Compound	Space group	Case	experiment	Method	Remark	Result
zinc-blende Si0.5Ge0.5	-	-	-	DFT-PBEsol	-	volume 21.5 Å³/atom
Zr2Ag	I4/mmm	+1.5% (001) biaxial strain, out-of-plane dimension fixed	-	DFT-PBEsol	-	density of states within about 0.2 eV of the Fermi level 0.605 states/eV per atom; mean Fermi velocity 4.100 10⁵ m/s; Drude plasma energy (mean over directions) 3.917 eV; Drude plasma energy (in the basal plane) 3.742 eV; Drude plasma energy (along c) 4.244 eV; resistivity times mean free path, ρλ (mean over directions) 15.80 10⁻¹⁶ Ω m²
MgPd	Pm-3m	same cell size and shape as MgAu	-	DFT-r2SCAN	-	bulk modulus 60 GPa
AlNbC2	P-6m2	-	-	DFT-r2SCAN	-	density of states within about 0.2 eV of the Fermi level 0.119 states/eV per atom; shear modulus (Hill average) 133.2 GPa; Young's modulus (Hill average) 334.4 GPa; elastic constant C11 479.8 GPa; elastic constant C12 93.60 GPa; elastic constant C13 105.3 GPa
antifluorite Na2Se	Fm-3m	-	-	vdW-DF	-	electron effective mass 0.26 m_e
C15 HfZn2	Fd-3m	(001) biaxial strain, ε = +1.6%	-	DFT (LDA)	-	density of states within about 0.2 eV of the Fermi level 1.106 states/eV per atom; energy relative to the unstrained cell 6.722 meV/atom; mean in-plane stress, positive in tension 4.280 GPa
zinc-blende BP	-	-	band gap = 2.0 eV (298 K)	PBE+D4	-	calculated band gap 1.20 eV
L11 PtCu	R-3m	+3% uniaxial deformation along [0001]	-	DFT-PBE	doubtful	density of states within about 0.2 eV of the Fermi level 0.427 states/eV per atom; uniaxial stress, positive in tension 6.858 GPa
A15 W3Si	-	-	-	PET-OMAD-S (machine-learned potential)	-	longitudinal speed of sound in a polycrystal 5.200 km/s; transverse speed of sound in a polycrystal 2.806 km/s; elastic Debye temperature 380.4 K
ordered Mg0.75Hg0.25Se	P-43m	-	-	DFT-PBEsol	-	calculated band gap 1.33 eV
c-BN	-	-	BN (hexagonal (h-BN), P63/mmc): smallest direct gap = 6.45 eV (film, doped, 300 K, photocurrent excitation spectroscopy)	DFT-r2SCAN	-	calculated smallest direct gap 9.573 eV
SiC	P3m1	+1% uniaxial deformation along [1-100]	-	Tersoff (force field)	-	energy relative to the unstrained cell 1.428 meV/atom; uniaxial stress, positive in tension 4.322 GPa
ordered In0.5Al0.5P	P-4m2	+1.6% uniaxial deformation along [110]	-	DFT-PBEsol	-	bulk modulus 75 GPa
zinc-blende BeS	F-43m	+2.4% uniaxial deformation along [111], cell otherwise fixed	-	DFT-HSE06	-	calculated smallest direct gap 6.495 eV
anti-CdCl2-type Cs2O	R-3m	-	volume = 33.10 Å³/atom (diffraction)	DFT-PBEsol	-	volume 33.8 Å³/atom
ordered Cd0.5Zn0.5Te	P-4m2	-	-	DFT (LDA)	-	volume 30.0 Å³/atom
BeCdSSe	P3m1	-	-	SCAN	-	calculated band gap 1.50 eV
AuCd	P63/mmc	same cell size and shape as AuSn	-	RPBE	without LO-TO splitting	highest zone-center phonon 136 cm-1
Ga2Cu	P-3m1	-	-	DFT-PBEsol	without LO-TO splitting	highest zone-center phonon 210 cm-1
RbO3Br	R3m	-	a = 6.218, c = 8.099 Å	DFT-r2SCAN	-	lattice constant a 6.198 Å; lattice constant c 8.062 Å; density 3.963 g/cm³; mean distance to the nearest neighbour 1.950 Å
Cu3Au-type ZrIr3	-	-	a = 3.943 Å (diffraction)	DFT-PBEsol	-	lattice constant a 3.933 Å; density 18.23 g/cm³; mean distance to the nearest neighbour 2.781 Å
ZrO2	P42/nmc	+1% uniaxial deformation along [110]	ZrO2 (tetragonal, P42/nmc): smallest direct gap = 5.87 eV (film, nanostructure, 5 nm layers in Al2O3 nanolaminate, Al2O3 absorption subtracted, optical transmission and reflection)	HSE06@PBE	-	calculated smallest direct gap 6.111 eV
LiMgAs	F-43m	at 20 GPa	-	PET-OMat-S (machine-learned potential)	-	volume 15.4 Å³/atom
BeTe	F-43m	-	bulk modulus = 66.8 GPa	DFT-PBEsol	-	bulk modulus 61 GPa